DFT results

Within HSE06 hybrid DFT, the (100) facet of KMnTe2 in I-4m2 (thickness t = 8.5 Å) is found to have a computed band gap Eg of 0.0 eV.

Within HSE06+D3, a sheet of ScSe2 in P-1 (2 layers) is found to have a computed band gap Eg of 2.4 eV.

Within HSE06 hybrid DFT, indium niobate (InNbO4) in P2/c is found to have a computed band gap Eg of 4.9 eV.

The (110) facet of Heusler ZrNi2Ga in Fm-3m (thickness t = 6.4 Å) was studied in LDA (VWN), where its computed band gap Eg equals 0.0 eV. Measurements on bulk ZrNi2Ga (Fm-3m) find a band gap of 0 eV (a metal, no gap).

Within evGW0@r2SCAN, BeHg4S5 in I-4 is found to have a computed band gap Eg of 1.0 eV.

Within HSE06+D3, Hf2ZrTiSe8 in P2 is found to have a computed band gap Eg of 0.7 eV.

The (010) facet of wurtzite-stannite Li2CdGeS4 (thickness t = 13.6 Å) was studied in DFT (PBEsol), where its computed band gap Eg equals 2.5 eV. Experiment gives bulk Li2CdGeS4 (Pmn21) an optical gap of 3.15 eV (powder, direct, diffuse reflectance).

Rh4Bi3PS4 in R3 was studied in PBE0, where its computed band gap Eg equals 1.7 eV.

Within DFT (PBEsol), the (100) facet of BaCaZn in P4/nmm (thickness t = 9.6 Å) is found to have a computed band gap Eg of 0.0 eV.

Within PBEsol+DMFT, the (100) facet of vanadium(III) oxide (V2O3) in C2/m (thickness t = 9.9 Å) is found to have a computed band gap Eg of 0.0 eV. Experimentally, bulk V2O3 (monoclinic, antiferromagnetic insulator, C2/c) has a band gap of 0.75 eV (single crystal, optical conductivity).

Within HSE06 hybrid DFT, the (001) facet of palladium phosphide sulfide (PdPS) in P213 (thickness t = 5.8 Å) is found to have a computed band gap Eg of 0.0 eV. As measured, bulk PdPS (Pbcn) has an optical gap of 1.38 eV (single crystal, 298 K, optical transmission).

The (110) facet of RhInBi in F-43m (thickness t = 20.5 Å) was studied in HSE12, where its computed band gap Eg equals 0.0 eV.

Within HSE12, the (110) facet of Au2Zn2Al in Cmc21 (thickness t = 12.5 Å) is found to have a computed band gap Eg of 0.0 eV.

The (101) facet of Ta4CoP in P4/mcc (thickness t = 3.8 Å) was studied in HSEsol, where its computed band gap Eg equals 0.0 eV.

CdZnS2 in Pna21 was studied in DFT (PBEsol), where its computed band gap Eg equals 1.5 eV.

Within r2SCAN+SOC, the (100) facet of Pd3Au3Cu2 in Immm (thickness t = 3.9 Å) is found to have a computed band gap Eg of 0.0 eV.

The (110) surface of VRuRhZn in F-43m (4.2 Å film) was studied in HSE06 hybrid DFT, where its computed band gap Eg equals 0.0 eV.

The (100) surface of SrIn2Bi in Pmmn (7.3 Å film) was studied in HSE06 hybrid DFT, where its computed band gap Eg equals 0.0 eV.

Sc4SbS2 in Cmcm was studied in HSE06 hybrid DFT, where its computed band gap Eg equals 0.0 eV.

The (010) facet of FrLi2As in Pmmn (thickness t = 17.6 Å) was studied in r2SCAN+D3(BJ)+SOC, where its computed band gap Eg equals 0.9 eV.

Within HISS, BaRh2Sn in P63/mmc is found to have a computed band gap Eg of 0.0 eV.

Within PBEsol+DMFT, the (110) facet of Co3Al2Si in P4/mmm (thickness t = 3.9 Å) is found to have a computed band gap Eg of 0.0 eV.

Within vdW-DF-cx, the (110) facet of NbRhCuIn in F-43m (thickness t = 11.1 Å) is found to have a computed band gap Eg of 0.0 eV.

MgZnGeSiAs4 in I-4 was studied in r2SCANh, where its computed band gap Eg equals 1.8 eV.